Computed values

1. As4C2Th5 (No. 87): r2SCAN meta-GGA magnetic moment per atom 0.00 μB per atom
2. Ca2GeN4Si (No. 7): the Wannier-Mott model (on r²SCAN's masses and permittivity) (remark: by the Wannier-Mott model) calculated Eb of the optical-gap exciton 0.19 eV
3. HK3P2Zn (No. 8): r2SCAN meta-GGA calculated density 1.80 g/cm^3, E_hull (compound itself excluded from the hull) 96 meV atom⁻¹, cohesive energy of the solid 2.30 eV atom⁻¹
4. C4FNdSe (No. 1): r²SCAN+rVV10 formation energy from the elements -1.33 eV atom⁻¹
5. AlCs2LiSb2 (No. 72): HSE06 hybrid DFT calculated minimum direct energy gap 1.68 eV
6. F6MoNiRb (No. 216): r2SCAN meta-GGA atomic volume 15.0 Å^3/atom
7. Li2S4SnSr (No. 121), gap: HSE06, wavelength: 589, thickness: 500: PBE with spin-orbit coupling, by independent particles and with the shift to HSE06's gap, where absorption reaches 1 per μm absorption onset (α = 1 μm⁻¹) with SOC 4.03 eV
8. K2NiP2 (No. 63): DFT (PBE) atomic volume 26.4 Å^3/atom; vs expt.: volume 24.76 Å³/atom (diffraction)
9. scheelite-type F4LiYb: r²SCAN+rVV10 modulus of rigidity 34 GPa, E 92 GPa
10. Cl6CsTa (No. 148): r²SCAN+rVV10 magnetic moment per atom 0.00 μB per atom
11. B6Co21MnMo (No. 216): r2SCAN meta-GGA largest site-resolved magnetic moment 3.51 Bohr magnetons, volume magnetization μ0M 1.25 T, magnitude of the spin polarisation P at the Fermi energy 56 %, energy of the lowest non-ferromagnetic order relative to the ferromagnetic state 23 meV per magnetic atom
12. Cl3Cs4 (No. 123): DFT (PBE) formation energy from the elements -1.70 eV atom⁻¹
13. FeRe3 (No. 194), transition: Curie: PBE force theorem, mean field mean-field TC from force-theorem exchange parameters 406 K
14. Ge4In2MnNi6 (No. 191): DFT (PBE) formation energy from the elements -0.17 eV atom⁻¹
15. HO2Y (No. 31): DFT (PBE) calculated minimum direct energy gap 4.98 eV
16. Y3GaS6 (Cmc21): r2SCAN meta-GGA atomic volume 22.9 Å^3/atom
17. ZrMoF6 (I4/mmm): r2SCAN meta-GGA calculated density 3.11 g/cm^3, cohesive energy of the solid 5.21 eV atom⁻¹
18. reidite (ZrSiO4) (I41/a): DFT (PBE) calculated density 5.04 g/cm^3, E_hull (compound itself excluded from the hull) 81 meV atom⁻¹, cohesive energy of the solid 6.91 eV atom⁻¹; vs expt.: density 5.16 g/cm³ (reidite, scheelite type)
19. Sm4N2S3 (C2/m): DFT (PBE) formation energy from the elements -1.87 eV atom⁻¹
20. Ag3CsTe2 (No. 12): r²SCAN+rVV10 calculated density 6.70 g/cm^3, E_hull (compound itself excluded from the hull) -22 meV atom⁻¹, cohesive energy of the solid 3.03 eV atom⁻¹
21. MnNa2Se4Zr (No. 82): r2SCAN meta-GGA magnetic moment per atom 0.00 μB per atom
22. F6FeLi3 (No. 163): r²SCAN+U calculated bandgap energy 3.94 eV
23. La3NiPb3Y2 (No. 193): DFT (PBE) magnetic moment per atom 0.00 μB per atom
24. L12 AlFe3: DFT (PBE) calculated density 6.64 g/cm^3, E_hull (compound itself excluded from the hull) -35 meV atom⁻¹, cohesive energy of the solid 4.74 eV atom⁻¹, DOS at the Fermi level 0.41 per eV per atom; vs expt.: AlFe3 (DO3, Fm-3m): density 6720 kg/m³ (nominal AlFe3, alloy listed with about 2.5 wt% Cr and 1 wt% Nb)